Task: estimate the PET-OMat-S (machine-learned potential) result for V6IrGe [Pm-3].
Answer: bulk modulus B 201 GPa

Task: estimate the PET-OMat-S (machine-learned potential) result for CoPdGe4 [R-3m] (remark: doubtful: it relaxed to a cell whose proportions differ from the given one's by over 8%).
Answer: cell volume per atom 17 Å3/atom

Task: estimate the rigid-ion Morse (force field) result for α-quartz SiO2 [P3121].
Answer: cell volume per atom 13 Å3/atom
In the lab, it shows a volume of 12.62 Å³/atom (diffraction).

Q: What does r2SCAN give for ordered ZnS0.5Se0.5 [Pmm2]?
A: The lowest optical phonon frequency at Γ (imaginary shown as negative) is 51.36 cm^-1, the lattice thermal conductivity (κxx + κyy + κzz)/3 at 300 K is 14.68 W/m-K and the direction-averaged lattice contribution to the thermal conductivity at 300 K with every element isotopically pure is 15.28 W/m-K.

Q: What does B3LYP give for ordered Cs0.5K0.5H [R3m]?
A: The theoretical lowest direct bandgap is 4.123 eV.

Task: estimate the r2SCAN result for SrPbHf2O6 [Imm2].
Answer: cell volume per atom 14 Å3/atom

Task: estimate the r2SCAN result for NbRu2Cu [P4/mmm] (remark: without LO-TO splitting).
Answer: maximum zone-center phonon frequency (no LO-TO splitting) 236 cm^-1

Q: What does PBEsol give for NiZrF6 [R-3]?
A: The maximum spin magnetic moment on a single atom is 1.712 μ_B.

Q: What does PBEsol give for ordered CsMg0.5Cd0.5Br3 [Fm-3m] (remark: without LO-TO splitting)?
A: The maximum zone-center phonon frequency (no LO-TO splitting) is 218 cm^-1.

Task: estimate the LDA (VWN) result for Mo6PtIr [Pm-3].
Answer: D(E) averaged from about 0.2 eV below to about 0.2 eV above EF 1.205 states/eV per atom

Task: estimate the PET-OMAD-S (machine-learned potential) result for Sc2HfIn3 [P4/mmm].
Answer: formation energy from the elements -0.4 eV/atom

Task: estimate the LDA (VWN) result for Zr2W3N5 [P-6m2].
Answer: theoretical energy band gap 0.0 eV